DFT results

| crystal | symmetry | method | bulk modulus [GPa] | experiment |
|---|---|---|---|---|
| RhPt<sub>3</sub>Bi<sub>4</sub> | P2/m | r2SCAN meta-GGA | 120 | - |
| AgNbO<sub>3</sub> | R3c | r2SCAN meta-GGA | 146 | - |
| Sc<sub>5</sub>PtIn<sub>4</sub> | P4/mmm | r2SCAN meta-GGA | 79 | - |
| KCr<sub>5</sub>S<sub>8</sub> | C2/m | r2SCAN meta-GGA | 61 | - |
| MgVO<sub>2</sub> | R-3m | r²SCAN+U | 175 | - |
| LaAuAl<sub>4</sub>Si<sub>2</sub> | R-3m | r2SCAN meta-GGA | 91 | - |
| Rh<sub>5</sub>Pt<sub>2</sub> | I4/mmm | r2SCAN meta-GGA | 280 | - |
| Sb2O3 | C2/m | r²SCAN+rVV10 | 29 | Sb2O3 (Pccn): bulk modulus 27 GPa (powder, high-pressure X-ray diffraction) |